* cubic Ca$_{3}$Sc$_{2}$Ge$_{3}$O$_{12}$ (calcium scandium germanate) in Ia$\bar{3}$d, no. 230: a hybrid's calculation of manganese's light (HSE06 ΔSCF on r2SCAN+U's structure, scaled to measurement) luminescence energy of divalent manganese 2.23 eV
* hexagonal SmZr$_{2}$N$_{3}$ in P6$_{3}$mc, no. 186: DFT (r2SCAN) atomic volume 13 A^3/atom
* cubic AcRuGe$_{3}$ in Pm$\bar{3}$n, no. 223: DFT (r2SCAN) total magnetic moment per atom 0.0 Bohr magnetons per atom
* triclinic Cs$_{6}$Pb$_{5}$InBr$_{18}$(0 1 $\bar{1}$) surface in P$\bar{1}$, no. 2: r2SCAN+rVV10 (remark: perhaps lowered by a distortion) E$_{surf}$ 0.2 J/m2
* orthorhombic Tm$_{2}$GeO$_{5}$(2 1 0) surface in Pnma, no. 62: DFT (r2SCAN) OH adsorption energy (r2SCAN) 1.25 eV
* B4AsP3 in I-42m: r2SCAN+rVV10 E$_{form}$ -0.4 eV atom⁻¹
* BaNiF6 in R-3m: r2SCAN+U shear modulus G 26 GPa, elastic modulus 67 GPa
* orthorhombic LiFe$_{6}$Ge$_{6}$ in Immm, no. 71: DFT (r2SCAN) atomic volume 14 A^3/atom [expt.: LiFe6Ge6 (P6/mmm): volume = 13.64 Å³/atom (diffraction)]